First-principles data

## In5As3Se3 in Cm
r²SCAN results
volume: 29.3 Å³/atom

## Sr2Mg2Zn15 in R-3m
r²SCAN results
volume: 17.1 Å³/atom

## SmCuAsO in P4/nmm
HSE results
volume: 17.0 Å³/atom

## terbium phosphate in P21/c
r²SCAN results
volume: 11.4 Å³/atom
observed: TbPO4 (I41/amd): volume 12.13 Å³/atom (diffraction)

## La2NiS in C2/m
r2SCAN+rVV10 results
volume: 25.4 Å³/atom

## Ba5YO6 in C2/m
r²SCAN results
volume: 19.6 Å³/atom

## Ta2Nb5Ir in I4/mmm
r²SCAN results
volume: 17.4 Å³/atom

## Cu2Al2TeSe3 in C2
r2SCAN+rVV10 results
volume: 22.7 Å³/atom